crystal, space group, system, method, mean atomic volume [Å³/atom], measured
trigonal Se7 Te1 W4, "P3m1, No. 156", -4.5% biaxial strain in the (0001) plane, PBE+D3(BJ), 18.9, -
trigonal Mo1 N2 Zr1, "P-3m1, No. 164", -1% uniaxial strain along [1-100], DFT-PBE, 11.1, -
rhombohedral As1 Ga5 P4, "R3m, No. 160", -, PET-OMat-S (machine-learned potential), 21.4, -
monoclinic Cd3 Mn3 O8, "C2/m, No. 12", -, DFT-PBEsol, 12.0, -
hexagonal Cr1 Mo1 S4, "P-6m2, No. 187", -1.2% biaxial strain in the (0001) plane, PBE+D3(BJ), 16.2, -
monoclinic C5 Ge1 Si6, "Cm, No. 8", -, PET-OMAD-S (machine-learned potential), 11.7, -
HfN, P63/mmc, +1% biaxial strain in the (0001) plane, DFT-PBEsol, 11.6, unstrained HfN (Fm-3m): volume 11.53 Å³/atom (diffraction)
tetragonal Ge5 Pb1 Si4, "I-4m2, No. 119", -1% biaxial strain in the (001) plane, PET-OMAD-S (machine-learned potential), 22.8, -
trigonal Hg1 Pb2 Se3, "P-3m1, No. 164", -, DFT-PBE, 28.0, -
Li2PBiO6, R3, -, AM05, 10.5, -
rhombohedral Fe3 O6 Te1, "R3, No. 146", -, SevenNet-l3i5 (machine-learned potential), 11.6, -
Si2CSn, R3m, at 4 GPa, DFT (LDA), 15.3, -
orthorhombic As1 Cd3 Sb1, "Cmme, No. 67", -, PET-MAD-S 1.6 (machine-learned potential), 27.9, -
1T-SnSe2, P-3m1, -2% biaxial strain in the (0001) plane, vdW-DF, 29.7, unstrained SnSe2 (P-3m1): volume 25.73 Å³/atom (diffraction)
hexagonal In7 Sn1, "P-6m2, No. 187", -, DFT-PBE, 27.9, -
trigonal Hf1 O6 Sn1 Zr1, "P3m1, No. 156", at 5 GPa, DFT-PBE, 10.9, -